Calculated properties

| compound | space group | case | measured | theory | calculated band gap [eV] |
|---|---|---|---|---|---|
| cadmium tin diarsenide (CdSnAs2) | P-4m2 | - | CdSnAs2 (chalcopyrite, I-42d): band gap 0.23 eV (infrared absorption) | DFT-LDA | 0.00 |
| MgZn2O3 | C2/m | C2/m order with 50% unlike pairs | MgZn2O3 (alloy, P63mc): band gap 3.99 eV (film, optical transmission) | HSE06@PBE | 3.47 |
| ilmenite-type manganese metastannate | R-3 | - | - | r²SCAN0 | 3.60 |
| Ga2B2N3As | P-6m2 | - | - | HSE06@PBE | 1.01 |
| CuAu-type In0.5Ga0.5As | - | - | In0.5Ga0.5As (alloy, F-43m): band gap 0.75 eV | HSE06 hybrid DFT | 0.39 |
| Ba2InNbO6 | Amm2 | - | - | HSE06@PBE | 3.48 |
| ordered CdS0.5Se0.5 | P-6m2 | - | - | r2SCAN meta-GGA | 0.71 |
| SnGeSeTe | R3m | under biaxial strain of +3% in the (0001) plane, other dimensions fixed | - | WC | 0.33 |